With DFT (PBEsol), we obtain for the (110) facet of Ge₂Si₃ in C2/c (H-terminated 14.0 Å slab) an electron affinity χ of 3.7 eV.
Calculations on Hg₂MgTe₃ in Cmc2₁ with MACE-MPA-0 (machine-learned potential) (remark: without LO-TO splitting) yield a highest Γ-point phonon frequency of 225 1/cm.
Calculations on LiInSe2 in I41/amd with r2SCANh yield a theoretical widest gap in the density of states around E_F of 1.283 eV and a theoretical energy gap between occupied and unoccupied states of 1.283 eV. As measured, LiInSe2 (Pna21) has a band gap of 2.86 eV.
With r2SCAN+rVV10, we obtain for the neutral Cl vacancy in NiCa₂Te₄O₁₀Cl₂ in P-1 (cell size N_atoms = 38) a net spin magnetisation per cell of 3 μB and a maximum site-projected spin moment of 1.646 μB.
With r2SCAN meta-GGA, we obtain for In-site Ge in Sn₃In in I4/mmm (1 of 8 replaced) (remark: doubtful) a DOS within ~0.4 eV of E_F of 0.460 states/eV per atom.
Calculations on Ru substituting for Ge (next to 3 Co and 6 Ti) in TiCoGe in P31m (1 in 9) with r2SCAN meta-GGA yield a unit-cell edge length a of 6.404 Å, a unit cell dimension c of 3.477 Å and an average nearest-neighbor distance at the 9-coordinate dopant site of 2.546 Å.
Calculations on NiPd₃Ge₈ in C2 with DFT (PBEsol) yield an E_form of -0.3 eV/atom.
Calculations on Si-site Co in sinoite (Si₂N₂O) (1 of 16 replaced) with r2SCAN+rVV10 yield a net spin magnetisation per cell of 5 μB and a maximum site-projected spin moment of 2.969 μB.
Calculations on the (10-10) facet of Cu₄BaAs₂ in R-3m (6.0 Å thin film) with HISS yield a theoretical bandgap energy of 0.0 eV.
Calculations on Zn₃AuIr₂ in C2/m with r2SCAN+SOC yield a DOS within ~0.4 eV of E_F of 0.225 states/eV per atom.
With r2SCAN+D3(BJ), we obtain for Mo-site Ge in 3R-MoS₂ in R3m (1 of 16 replaced) (remark: doubtful: the moment doesn't fit the electron count, so bands are partly filled on this k-mesh) a net spin magnetisation per cell of 1.75 μB and a maximum site-projected spin moment of 0.201 μB.
Calculations on the (110) surface of C49 TiSi2 in Cmcm (6.8 Å film) with HSE06 hybrid DFT (remark: doubtful: it includes the strain energy of another functional's geometry) yield a surface energy per unit area of 2.1 J/m².
With MVS, we obtain for RuCl2Br in Cc a DOS within ~0.4 eV of E_F of 0.691 states/eV per atom.
With vdW-DF-cx, we obtain for a substitutional Pb impurity in diamond cubic Sn (1 of 32 replaced) (remark: doubtful: it includes the strain energy of another functional's geometry) an energy of substitution of 0.5 eV.
Calculations on the (100) facet of ZnRuBaP in P4/nmm (4.0 Å thin film) with r2SCAN+SOC yield a DOS within ~0.2 eV of E_F of 0.941 states/eV per atom.
With rev-vdW-DF2, we obtain for the (100) facet of Ga₂Ti₂Hf in P4/mbm (14.4 Å thin film) a WF of 4.2 eV.
With HSE06 hybrid DFT, we obtain for a (100) film of Zn₂Pd₂Zr (thickness: approx. 11 Å, indexing: ordered cell, substitution: Ni for outermost Pd) a DOS within ~0.2 eV of E_F of 0.563 states/eV per atom.
With MGGAC, we obtain for Nb2V2CN3 in P3m1 a DOS within ~0.4 eV of E_F of 0.378 states/eV per atom.
With PBEsol+DMFT, we obtain for Fe-site Pt in FeMnCr₆ in P4/mmm (1 of 4 replaced) a largest paramagnetic-state d-shell local moment at long times of 1.822 μB and a largest instantaneous d-shell magnetic moment of 2.627 μB.
With DFT (PBEsol), we obtain for Zr-site Nb (site 2 of 2) in Bi₂Ni₄Zr₃Sb₂ in Fmm2 (1 of 9 replaced) a theoretical widest gap in the density of states around E_F of 0.460 eV and a theoretical energy gap between occupied and unoccupied states of 0.000 eV.
Calculations on Zn-site Mg in ZnNi₄U in F-43m (1 of 4 replaced) with DFT (PBEsol) yield an energy of substitution of 0.3 eV.
Calculations on Be substituting for In in delafossite CuInO2 in R-3m (1 in 7) with HSE06 hybrid DFT yield a theoretical widest gap in the density of states around E_F of 1.119 eV, a theoretical energy gap between occupied and unoccupied states of 0.000 eV, a net spin magnetisation per cell of 1 μB and a maximum site-projected spin moment of 0.283 μB.
With r2SCAN meta-GGA, we obtain for Hg₃Eu in P6₃/mmc (remark: not the ground state) a DOS within ~0.2 eV of E_F of 0.640 states/eV per atom, a spin polarisation near the Fermi level of 24.30 %, a Hill-averaged shear modulus G_H of 10.42 GPa, an E_VRH of 28.89 GPa, a C11 of 51.79 GPa and a C12 of 38.42 GPa.
With HSE06 hybrid DFT, we obtain for Al₃InSb₂As₂ in P1 an E_form of -0.4 eV/atom.
Calculations on ZnCaSrAs₂ in Cmc2₁ with PET-MAD-S 1.6 (machine-learned potential) yield a mean atomic volume of 25 Å^3/atom.
With HSE06 hybrid DFT, we obtain for the (100) facet of SnK₂Br₄ in C2/m (6.2 Å thin film) a theoretical E_g^dir of 3.755 eV.
Calculations on the (100) facet of Fe₂ErSi₂ in I4/mmm (5.8 Å thin film) with DFT (PBEsol) yield a ⟨d_NN⟩ of 2.357 Å, a film thickness (nucleus to nucleus) of 4.112 Å and a minimum atomic pair distance r_min of 2.167 Å.
With r2SCAN meta-GGA, we obtain for the neutral Sc vacancy in Al₉Sc₂Mg in P4/mmm (cell size N_atoms = 48) a DOS within ~0.4 eV of E_F of 0.331 states/eV per atom.
With WC, we obtain for Ba2BiTaO6 in R-3 a theoretical widest gap in the density of states around E_F of 2.507 eV and a theoretical energy gap between occupied and unoccupied states of 2.507 eV. As measured, Ba2BiTaO6 (R-3) has a band gap of 3.2 eV (film, 40 nm, optical absorption).
With r2SCAN-L, we obtain for a sheet of SiTe in R-3m (2 layers) a WF of 3.8 eV.
With HSE06 hybrid DFT, we obtain for As-site Sn in CdNaAs in Pnma (with 6.25% tin) a theoretical energy gap between occupied and unoccupied states of 0.000 eV.
With HSE06 hybrid DFT, we obtain for the (10-10) facet of Al₃RhIr₂Zr₃ in P-62m (18.3 Å thin film) a WF of 4.0 eV.